{"compound": "cubic potassium cobalt fluoride", "method": "AM05", "elastic constant C33 [GPa]": 131, "elastic constant C44 [GPa]": 29.7, "elastic constant C66 [GPa]": 29.7}
{"compound": "hexagonal zinc sulfide", "method": "HSE06+D3", "elastic constant C33 [GPa]": 154, "elastic constant C44 [GPa]": 28.5, "elastic constant C66 [GPa]": 33.4, "lab value": "C33 138 GPa (single crystal, ultrasonic), C44 28.6 GPa, C66 32.4 GPa"}
{"compound": "potassium lead chloride", "space_group": "P2₁/c", "method": "optB86b-vdW", "remark": "it relaxed far from the starting structure", "elastic constant C33 [GPa]": 38.9, "elastic constant C44 [GPa]": 13.0, "elastic constant C66 [GPa]": 16.8}
{"compound": "bcc potassium", "method": "PBEsol", "elastic constant C33 [GPa]": 4.2, "elastic constant C44 [GPa]": 2.9, "elastic constant C66 [GPa]": 2.9, "lab value": "C44 1.9 GPa (cubic, single crystal, 298 K, adiabatic)"}